{"compound": "PbO", "space_group": "P4/nmm", "method": "r²SCAN+D4", "formation energy [eV/atom]": -1.3, "observed": "formation enthalpy -219.2 kJ/mol (red form)"}
{"compound": "RbAg2SbS4", "space_group": "P3221", "method": "rVV10", "formation energy [eV/atom]": -0.4}
{"compound": "double perovskite tricalcium tungstate", "method": "LAK", "formation energy [eV/atom]": -3.1, "observed": "formation enthalpy -2933 kJ/mol (298 K)"}
{"compound": "cerium hexaboride (CeB6)", "space_group": "Pm-3m, #221", "method": "optB86b-vdW", "bulk modulus [GPa]": 174, "observed": "bulk modulus 182 GPa (simple cubic hexaboride, 300 K, Brillouin scattering)"}
{"compound": "Na2ZnSn2S6", "space_group": "Fdd2", "system": "on the r2SCAN+rVV10 structure", "method": "mTASK", "calculated band gap [eV]": 3.2, "observed": "band gap 2.71 eV (orthorhombic)"}
{"compound": "Cr3Ir", "space_group": "Pm-3n, #223", "method": "optB88-vdW", "formation energy [eV/atom]": -0.1}
{"compound": "niobium tin carbide MAX phase", "method": "SCAN", "volume [Å³/atom]": 16}
{"compound": "EuSe2", "space_group": "I4/mcm", "method": "BLYP", "formation energy [eV/atom]": -1.3}
{"compound": "orthorhombic PdS2", "space_group": "Pbca", "method": "r2SCAN", "cohesive energy [eV per atom]": 3.68}
{"compound": "rhombohedral sulfur", "space_group": "R-3, #148", "method": "optB86b-vdW", "longitudinal speed of sound [km/s]": 3.36, "transverse speed of sound [km/s]": 2.03, "Debye temperature [K]": 228, "observed": "S (Fddd): Debye temperature 165 K (for 0 to 10 K)"}
{"compound": "hexagonal dinickel phosphide", "method": "PBE+D3", "magnetic moment [μB/atom]": 0.0}
{"compound": "CsCeCdSe3", "space_group": "Cmcm", "method": "r²SCANh", "remark": "in its own antiferromagnetic order", "magnetic moment [μB/atom]": 0.0}
{"compound": "Cs2ZnGe3S8", "space_group": "P21/c, #14", "system": "on the r2SCAN+rVV10 structure", "method": "r²SCAN+rVV10 with independent particles and HSE06's gap, where absorption reaches 1 per μm", "remark": "it relaxed far from the starting structure; by direct transitions alone, 0.38 eV above the indirect gap", "calculated optical gap [eV]": 3.58, "observed": "Cs2ZnGe3S8 (phase not stated): band gap 3.32 eV"}
{"compound": "B2 RuGa", "method": "HSEsol", "volume [Å³/atom]": 13, "observed": "volume 13.64 Å³/atom (diffraction)"}
{"compound": "α-cesium antimony chloride", "space_group": "P321, #150", "method": "r2SCAN", "lattice constant a [Å]": 7.664, "lattice constant c [Å]": 9.362, "observed": "a = 7.633, c = 9.345 Å (diffraction)"}
{"compound": "ScAu", "space_group": "Pm-3m", "method": "MACE-MPA-0 (a learned potential that was trained on PBE), at its own relaxed structure and not DFT's", "formation energy [eV/atom]": -0.8, "observed": "formation enthalpy -152 kJ/mol"}
{"compound": "nickel sulfate (NiSO4)", "space_group": "Cmcm, #63", "method": "r²SCAN+D3", "lattice constant a [Å]": 5.157, "lattice constant b [Å]": 7.812, "lattice constant c [Å]": 6.248, "observed": "a = 5.155, b = 7.842, c = 6.338 Å (diffraction, on the paper's own axes)"}
{"compound": "Fe3Al2Si3O12", "space_group": "Ia-3d, #230", "method": "RPBE", "magnetic moment [μB/atom]": 0.2}
{"compound": "cubic cesium tin chloride", "space_group": "Pm-3m, #221", "method": "BEEF-vdW", "formation energy [eV/atom]": -1.6}
{"compound": "CsSc(SeO3)2", "space_group": "Pnma, #62", "method": "SCAN", "volume [Å³/atom]": 17, "observed": "volume 17.12 Å³/atom (298 K, diffraction)"}
{"compound": "alpha-cesium chloride", "method": "revTPSS", "lattice constant a [Å]": 4.149, "observed": "a = 4.11 Å (CsCl type, form stable below 445 C)"}
{"compound": "K4Nb2S11", "space_group": "Pca21", "method": "HSE06", "lattice constant a [Å]": 13.425, "lattice constant b [Å]": 7.542, "lattice constant c [Å]": 18.300, "observed": "a = 13.107, b = 7.471, c = 17.966 Å (293 K, diffraction, on the paper's own axes)"}
{"compound": "modified-fluorite ruthenium dioxide", "method": "optB86b-vdW", "calculated band gap [eV]": 0.0, "observed": "RuO2 (rutile, P42/mnm): band gap 0 eV (metallic, no gap)"}
{"compound": "HfAu", "space_group": "P4/nmm, #129", "method": "revPBE+D3", "lattice constant a [Å]": 3.458, "lattice constant c [Å]": 6.295, "observed": "a = 3.46 Å (TiCu type (B11))"}
{"compound": "Bi7O5F11", "space_group": "C2", "system": "on the r2SCAN structure", "method": "DD-r²SCANH with spin-orbit coupling", "calculated band gap [eV]": 5.8, "observed": "band gap 4.05 eV (UV-vis diffuse reflectance)"}
{"compound": "V5Ge3", "space_group": "I4/mcm, #140", "method": "vdW-DF2", "magnetic moment [μB/atom]": 0.0}
{"compound": "orpiment (arsenic trisulfide)", "system": "on the r2SCAN+rVV10 structure", "method": "B3LYP", "remark": "it relaxed far from the starting structure", "calculated band gap [eV]": 3.1, "observed": "band gap 2.7 eV (monoclinic alpha (orpiment), optical absorption)"}
{"compound": "orthorhombic YF3", "space_group": "Pnma", "method": "MACE-MPA-0 (a learned potential that was trained on PBE), at its own relaxed structure and not DFT's", "formation energy [eV/atom]": -4.1, "observed": "formation enthalpy -1718 kJ/mol (298.15 K, calorimetry)"}
{"compound": "dolomite calcium magnesium carbonate", "space_group": "R-3, #148", "method": "revPBE+D3", "volume [Å³/atom]": 11, "observed": "volume 10.69 Å³/atom (diffraction)"}
{"compound": "cubic RbBH4", "space_group": "F-43m", "method": "vdW-DF2", "bulk modulus [GPa]": 15, "observed": "RbBH4 (Fm-3m): bulk modulus 14.5 GPa"}
{"compound": "monoclinic zinc diarsenide", "method": "PBE", "volume [Å³/atom]": 24, "observed": "volume 23.29 Å³/atom (diffraction)"}
{"compound": "chalcopyrite zinc germanium arsenide", "system": "on the r2SCAN structure", "method": "an optimally tuned hybrid with spin-orbit coupling", "calculated band gap [eV]": 0.9, "observed": "band gap 1.15 eV"}